Compound	Symmetry	Case	Method	Result	lab value
Y2PtO5	Pbcn	-	DFT-r2SCAN	total magnetic moment per atom 0.0 μ_B/atom	-
AlMn$_3$B$_4$	Pmmm, orthorhombic	-	DFT-r2SCAN	shear modulus 143 GPa; elastic modulus (E) 326 GPa	-
MgSr$_3$As$_6$O$_{18}$I$_2$	R3, rhombohedral	-	r2SCAN+rVV10	mass per unit volume 4.74 g/cc; energy relative to the most stable decomposition products 17 meV per atom; crystal binding energy relative to isolated atoms 4.61 eV atom⁻¹	-
Li$_5$AsO	Pnma, orthorhombic	-	DFT-HSE06	calculated min. direct gap 2.33 eV; calculated E$_g$ (with SOC) 2.30 eV	-
Ga$_2$MnSi$_3$	Cmmm, orthorhombic	-	DFT-r2SCAN	mass per unit volume 4.32 g/cc; energy relative to the most stable decomposition products 64 meV per atom; crystal binding energy relative to isolated atoms 3.87 eV atom⁻¹; N(E$_F$) 0.23 per eV per atom	-
MoF4	C2/c	-	r2SCAN+U+rVV10	mass per unit volume 4.35 g/cc; energy relative to the most stable decomposition products 13 meV per atom	-
SnBeN$_2$	Pmc2$_1$, orthorhombic	-	r2SCAN+rVV10	calculated min. direct gap 1.85 eV	-
Ni$_3$CoCr$_4$V$_8$	Cmmm, orthorhombic	-	DFT-r2SCAN	bulk elastic modulus 188 GPa	-
VNb$_2$O$_7$	P1, triclinic	-	r2SCAN+U+rVV10	calculated bandgap energy 1.1 eV	-
CrFeCuO$_3$	P2$_1$/m, monoclinic	-	r2SCAN+U	volume 11 Å³ per atom	-
CrSi$_3$	Fddd, orthorhombic	-	DFT-r2SCAN	total magnetic moment per atom 0.0 μ_B/atom	-
MgB$_4$O$_7$	P6$_1$22, hexagonal	-	DFT-r2SCAN	mass per unit volume 3.25 g/cc; energy relative to the most stable decomposition products 31 meV per atom; crystal binding energy relative to isolated atoms 6.53 eV atom⁻¹	-
GaInS	P31m, trigonal	-	r2SCAN+rVV10	total magnetic moment per atom 0.0 μ_B/atom	-
VNi$_2$Ge	P6$_3$/mmc, hexagonal	double counting: fixed, bands: r2scan, kelvin: 600	r2SCAN+DMFT at 600 K with a fixed double counting	spectral weight on magnetic ions normalised to the total at the poorer edge of the DMFT energy gap, assigned 0 if there is no gap or a broad band sets it 0.00 %	-
PdNb$_3$	Pm$\bar{3}$n, cubic	(310) slab	DFT-r2SCAN	electron work function 4.0 eV	-
Al$_2$SrO$_4$	P6$_3$, hexagonal	-	DFT-r2SCAN	volume 14 Å³ per atom	volume = 13.96 Å³/atom (diffraction)
Fe11CuAl22	P4/mmm	-	DFT-r2SCAN	mass per unit volume 4.93 g/cc; energy relative to the most stable decomposition products 3 meV per atom; crystal binding energy relative to isolated atoms 4.20 eV atom⁻¹; N(E$_F$) 0.05 per eV per atom	-
WScAs$_3$	Cm, monoclinic	-	r2SCAN+rVV10	formation energy from the elements -0.6 eV atom⁻¹	-
ordered Mg$_{0.6}$Cd$_{0.4}$O	P2$_1$/m, monoclinic	-	DFT-r2SCAN	formation energy from the elements -2.2 eV atom⁻¹	-
TiRhInO$_5$	Pna2$_1$, orthorhombic	-	r2SCAN+U	mass per unit volume 6.69 g/cc	-
Fe$_5$O$_8$	P$\bar{1}$, triclinic	-	r2SCAN+U	max. atomic moment 3.88 μB; magnetisation μ$_{0M}$ 0.35 T; lowest energy among non-FM spin configurations, referenced to FM -176 meV per magnetic atom	-
InCsO$_2$	I$\bar{4}$2d, tetragonal	-	DFT-r2SCAN	volume 21 Å³ per atom	-
monoclinic Bi₂IrTe₅	P2₁/m	-	r2SCAN+rVV10	volume 33 Å³ per atom	-
MoCrF$_7$	P$\bar{1}$, triclinic	-	r2SCAN+U+rVV10	formation energy from the elements -2.8 eV atom⁻¹	-
HfMnN	P2$_1$/m, monoclinic	-	DFT-r2SCAN	calculated bandgap energy 0.0 eV	-
Ir2VO7	Cc	-	r2SCAN+rVV10	volume 10 Å³ per atom	-
Ni$_3$BiO$_6$	Pc, monoclinic	-	r2SCAN+U+rVV10	formation energy from the elements -1.0 eV atom⁻¹	-
Co$_3$NiS$_4$	R$\bar{3}$m, rhombohedral	-	r2SCAN+rVV10	calculated bandgap energy 0.0 eV	-
Ta2B2C	P-6m2	-	DFT-r2SCAN	volume 10 Å³ per atom	-
BeB$_4$O$_8$H$_2$	P2$_1$, monoclinic	-	DFT-r2SCAN	total magnetic moment per atom 0.0 μ_B/atom	-
HgRaFrSb	F$\bar{4}$3m, cubic	(110) slab	DFT-r2SCAN	surface energy σ 0.3 J m⁻²	-
Fe$_4$SrSi$_2$P$_2$	P4/nmm, tetragonal	-	DFT-r2SCAN	max. atomic moment 2.43 μB; magnetisation μ$_{0M}$ 0.00 T; magnitude of the spin polarization at the Fermi level 0.00 %; lowest energy among non-FM spin configurations, referenced to FM -163 meV per magnetic atom	-